Formula, Space group, System, Method, Remark, Result, experiment
GePbCSn, "R3m, rhombohedral", -, rev-vdW-DF2, -, atomic volume 24.2 A^3/atom, -
Zr₃MoC₄, "C2/m, monoclinic", -, r2SCAN, -, atomic volume 12.2 A^3/atom, -
Pb₂ZrSnO₆, "P4mm, tetragonal", -, mBJ, -, calculated E_gap 3.35 eV, -
ordered NbW₀.₅Mo₀.₅, "P2/m, monoclinic", -3.6% biaxial strain in the (100) plane, PET-OMat-S (machine-learned potential), -, atomic volume 16.6 A^3/atom, -
HfSnTe₃S, "Pm, monoclinic", +3% shear strain between [010] and [100], PBE+D3(BJ), -, strain energy per atom 0.615 meV per atom; shear stress τ 0.229 GPa, -
BiNbN2Cl2, Cmmm, -, SevenNet-l3i5 (machine-learned potential), -, bulk modulus K 101 GPa, -
pyrochlore La2Ti2O7, Fd-3m, -, PBEsol, -, calculated E_g^dir 2.895 eV, La2Ti2O7 (P21): optical gap = 4.0 eV
NbMoS₄, -, 2D sheet, r2SCAN+SOC, -, work function Φ 6.18 eV, -
Mg₃SnSe₂Te₂, "Pmmm, orthorhombic", +1.5% uniaxial strain along [001], r2SCAN, -, longest Mg bond length in the first coordination shell 2.989 Å; average lateral strain -0.367 %, -
Cd₄Zn₂SSe₅, "P3m1, trigonal", -0.5% biaxial strain in the (0001) plane, PBEsol, -, direction-averaged hole mass m_h (harmonic mean) 0.225 m₀; strain energy per atom 0.472 meV per atom; ⟨σ_∥⟩ (tension positive) -0.462 GPa, -
CoV₂, "Fm-3m, cubic", -, LDA, without LO-TO splitting, ω_max(Γ) 250 cm^-1, -
CuInPI, "I2₁2₁2₁, orthorhombic", -, PBE, doubtful: it includes the strain energy of another functional's geometry, formation enthalpy -0.18 eV/atom, -
Al₅Co₃Ni₂, "Cmmm, orthorhombic", -, PBE, -, formation enthalpy -0.61 eV/atom, -
romarchite (SnO), -, -, rev-vdW-DF2, -, energy difference ΔE with respect to the Cmc21 phase -118.5 meV per atom, -
Ba₂CaWS₆, "I4/m, tetragonal", +3% biaxial strain in the (100) plane, PBEsol, -, strain energy per atom 11.85 meV per atom; ⟨σ_∥⟩ (tension positive) 2.615 GPa, -
FeCo6Pt, P4/mmm, -0.75% biaxial strain in the (110) plane, revPBE, -, net magnetization 1.59 μB per atom, -
Ti2MoFe, P2/m, -, EAM (force field), doubtful: it relaxed to a cell whose proportions differ from the given one's by over 8%, bulk modulus K 143 GPa, -
Co₃Ni₃Cd₂C₂, "P4mm, tetragonal", +1% biaxial strain in the (110) plane, PET-OMat-S (machine-learned potential), -, atomic volume 11.5 A^3/atom, -
In, I4/mmm, "+3.6% biaxial strain in the (001) plane, other dimensions held", PW91, -, calculated E_gap 0.00 eV, "unstrained In (I4/mmm): band gap = 0 eV (a metal, no gap)"
RbYTe₂, "P6₃/mmc, hexagonal", -, MACE-MPA-0 (machine-learned potential), -, formation enthalpy -1.43 eV/atom, -
Hg3Zn5S8, P3m1, +1% biaxial strain in the (0001) plane, PBE, -, lattice constant a 4.017 Å; length of lattice vector c 26.16 Å; density 5.383 g cm⁻³; mean nearest-neighbour (NN) spacing 2.400 Å; minimum first-shell distance around Hg 2.554 Å; longest Hg bond length in the first coordination shell 2.559 Å, -
Zr₄VC₅, "R-3m, rhombohedral", +0.75% biaxial strain in the (0001) plane, PET-MAD-S 1.6 (machine-learned potential), -, strain energy per atom 2.087 meV per atom; ⟨σ_∥⟩ (tension positive) 3.609 GPa, -
MgZn₃SeTe₃, "P3m1, trigonal", at 3 GPa, HSE03, -, calculated E_gap 1.40 eV, -
Si, "C2/m, monoclinic", "+1.6% biaxial strain in the (001) plane, other dimensions held", r2SCAN, without LO-TO splitting, ω_max(Γ) 529 cm^-1, unstrained Si (Fd-3m): highest zone-centre phonon = 520 cm⁻¹ (Raman scattering)